[r²SCAN] Hf1 Ir1 Li1 Sn1 [F-43m] (remark: without LO-TO splitting): highest optical phonon frequency at Γ = 381 1/cm
[HSE12s] Mg1 O3 Zn2 [I-4m2], under biaxial strain of -2.25% in the (110) plane, other dimensions fixed: computed electronic band gap = 3.7 eV; vs measured: Mg1 O3 Zn2 (alloy, P63mc): band gap 3.99 eV (film, optical transmission)
[PBEsol] Cd4 Se3 Sn1 Te2 [R3m], in the unit cell of Pb4SnSe3Te2 (remark: doubtful): density of states N(E) averaged over approximately EF ± 0.2 eV = 0.132 states/eV per atom
[HSE06+D3(BJ)] Pt1 S3 Se3 Sn2 [P3m1], pressurized to 2 GPa: computed smallest valence-to-conduction band gap at the same k-point = 1.707 eV
[r²SCAN] Ge4 S1 Se4 Sn1 [R3m]: lowest optical phonon frequency at Γ (imaginary shown as negative) = 35.34 1/cm
[HSE06] Hf1 Se6 Sn2 [C2/m] (remark: doubtful: it includes the strain energy of another functional's geometry): heat of formation = -0.7 eV atom⁻¹
[HSE06] Ta2RuNiSn2 [I-42d]: computed smallest valence-to-conduction band gap at the same k-point = 0.987 eV
[r²SCAN] F5 Hg1 Rb2 [P4/mmm]: heat of formation = -2.1 eV atom⁻¹
[HISS] Cl1 I5 Ir3 P3 [P31m]: computed electronic band gap = 1.2 eV
[HSE06+D3] Al1 In1 Te3 [P21/m]: computed smallest valence-to-conduction band gap at the same k-point = 1.295 eV
[r²SCAN] LaInCN2O2 [P3m1]: lowest optical phonon frequency at Γ (imaginary shown as negative) = 85.64 1/cm, orientationally averaged electronic relative permittivity εr,∞ = 4.405, static refractive index n(0) averaged over directions = 2.099, optical anisotropy Δn (ne − no) = 0.318
[r²SCAN] Ag1 K1 O2 Tl2 [Cm]: average volume per atom = 22 Å^3/atom
[r²SCAN] Au1 Pt5 [P4/mmm], pressurized to 5 GPa: density of states N(E) averaged over approximately EF ± 0.2 eV = 1.392 states/eV per atom
[PET-OMAD-S+D3(BJ) (machine-learned potential)] Ga6 S1 Se5 [P3m1]: lowest optical phonon frequency at Γ (imaginary shown as negative) = 20.71 1/cm
[LDA] D022-Mn3Ga: density of states N(E) averaged over approximately EF ± 0.2 eV = 0.743 states/eV per atom, mean Fermi velocity ⟨vF⟩ = 2.875 10⁵ m/s, near-EF spin polarization = -62.39 %, max. atomic spin moment ms = 3.453 Bohr magnetons; vs measured: ordered moment 2 μB (powder, for Mn, neutron diffraction)
[HSE06] S3 Se1 W2 [Imm2], in the unit cell of Sn2S3Se (remark: doubtful: this method may have relaxed the cell to another structure than the given one): computed smallest valence-to-conduction band gap at the same k-point = 0.731 eV